{"formula": "Ti4Zr3N7", "sg": "Immm, orthorhombic", "case": "biaxial ε_∥ = -3%, (100) plane", "xc": "DFT (PBE)", "lattice parameter a [Å]": 3.176, "cell parameter along the b axis [Å]": 4.297, "cell parameter along the c axis [Å]": 21.19, "mass per unit volume [g/cm³]": 6.468, "mean nearest-neighbour distance [Å]": 2.134, "minimum first-shell distance around Ti [Å]": 2.121}
{"formula": "CuCdInO3", "sg": "P3m1", "xc": "DFT (r2SCAN)", "calculated bandgap [eV]": 0.00}
{"formula": "monoclinic HfO2", "sg": "P21/c", "xc": "r2SCAN+rVV10", "electron effective mass m* [mₑ]": 1.37}
{"formula": "ordered BaZr0.5Ti0.5S3", "sg": "P-3m1, trigonal", "case": "biaxial ε_∥ = -3.6%, (11-20) plane", "xc": "rev-vdW-DF2", "mean atomic volume [Å3/atom]": 23.2}
{"formula": "Os2CsO6", "sg": "Fd-3m, cubic", "case": "biaxial ε_∥ = +3%, (001) plane", "xc": "DFT (r2SCAN)", "remark": "doubtful", "mean nearest-neighbour distance [Å]": 2.061, "minimum first-shell distance around Os [Å]": 1.921}
{"formula": "Ba2MgCl4I2", "sg": "I4/mmm", "xc": "DFT (PBE)", "m_h* (harmonic average over directions) [mₑ]": 1.466}
{"formula": "ordered Ga0.25In0.75Sb", "sg": "Amm2, orthorhombic", "case": "+2.4% [010] uniaxial strain", "xc": "SevenNet-l3i5 (machine-learned potential)", "mean atomic volume [Å3/atom]": 35.3}
{"formula": "Sr2NCl", "sg": "R-3m", "case": "-4.5% biaxial strain in the (0001) plane", "xc": "DFT (PBE)", "remark": "without LO-TO splitting", "highest optical phonon frequency at Γ [cm-1]": 421}
{"formula": "ordered Mg0.5Cd0.5S0.25Se0.25Te0.5", "sg": "Pmm2, orthorhombic", "case": "biaxial ε_∥ = +1%, (001) plane", "xc": "DFT (r2SCAN)", "longest Mg bond length in the first coordination shell [Å]": 2.779, "lattice strain Δd/d_0 of the (001) planes [%]": -1.481}
{"formula": "Fe", "sg": "I4/mmm", "xc": "DFT (PBE)", "mean atomic volume [Å3/atom]": 10.9, "experiment": "Fe (Im-3m): volume = 11.76 Å³/atom (298 K, diffraction)"}
{"formula": "B2 CoFe", "sg": "Pm-3m, cubic", "xc": "DFT (r2SCAN)", "net magnetic moment μ [μB per atom]": 2.39, "experiment": "saturation moment per atom = 2.42 μB (magnetization)"}
{"formula": "NiPtSi", "sg": "I-4m2, tetragonal", "xc": "DFT-LDA", "remark": "doubtful: it includes the strain energy of another functional's geometry", "formation energy from the elements [eV/atom]": -0.58}
{"formula": "In3Ga2AlP6", "sg": "C2", "xc": "DFT (PBEsol)", "mass per unit volume [g/cm³]": 4.251, "mean nearest-neighbour distance [Å]": 2.417, "lattice parameter a [Å]": 12.70, "cell parameter along the b axis [Å]": 5.648, "cell parameter along the c axis [Å]": 8.015, "lattice angle β of the conventional cell [°]": 108.8}
{"formula": "Ti2CSn", "sg": "P63/mmc", "case": "on the lattice of Hf2CSn", "xc": "DFT (r2SCAN)", "remark": "without LO-TO splitting", "highest optical phonon frequency at Γ [cm-1]": 509}
{"formula": "tetragonal perovskite TiBaO3", "case": "biaxial ε_∥ = +0.75%, (100) plane", "xc": "HSEsol", "calculated bandgap [eV]": 3.25, "experiment": "unstrained TiBaO3 (tetragonal, P4mm): band gap = 3.3 eV"}
{"formula": "NiCoGeSi", "sg": "P21, monoclinic", "case": "biaxial ε_∥ = +2%, (001) plane", "xc": "DFT (PBEsol)", "lattice parameter a [Å]": 4.595, "cell parameter along the b axis [Å]": 4.616, "cell parameter along the c axis [Å]": 4.433, "mass per unit volume [g/cm³]": 7.713, "mean nearest-neighbour distance [Å]": 2.346, "minimum first-shell distance around Co [Å]": 2.305}
{"formula": "CoAg", "sg": "P4/nmm", "xc": "EAM (force field)", "mean atomic volume [Å3/atom]": 14.2}
{"formula": "CoNiSi2", "sg": "Pmm2", "xc": "PET-OMat-S (machine-learned potential)", "mean atomic volume [Å3/atom]": 11.4}
{"formula": "GaAlP2", "sg": "R3m", "xc": "PET-MAD-S 1.6 (machine-learned potential)", "mean atomic volume [Å3/atom]": 20.4}
{"formula": "ordered KCl0.5Br0.5", "sg": "R-3m, rhombohedral", "case": "biaxial ε_∥ = +0.5%, (0001) plane", "xc": "DFT (PBEsol)", "remark": "without LO-TO splitting", "highest optical phonon frequency at Γ [cm-1]": 147}
{"formula": "Mo3SnS8", "sg": "P-6m2", "xc": "DFT-LDA", "formation energy from the elements [eV/atom]": -0.87}
{"formula": "CdI2-type NiTe2", "xc": "DFT-LDA", "average DOS within approximately ±0.2 eV of the Fermi level [states/eV per atom]": 0.536, "average v_F [10⁵ m/s]": 6.163}
{"formula": "Al3Ti2C4", "sg": "P63/mmc, hexagonal", "case": "+1% (11-20) biaxial strain, out-of-plane dimension fixed", "xc": "DFT (PBE)", "mean nearest-neighbour distance [Å]": 2.056, "minimum first-shell distance around Al [Å]": 1.888, "longest Al bond length in the first coordination shell [Å]": 2.071}
{"formula": "ordered Ba0.5Sr0.5O", "sg": "Imma, orthorhombic", "case": "P-1 atomic arrangement", "xc": "DFT (PBEsol)", "remark": "doubtful: it includes the strain energy of another functional's geometry", "E − E(R-3m ordering) [meV atom⁻¹]": 13.07}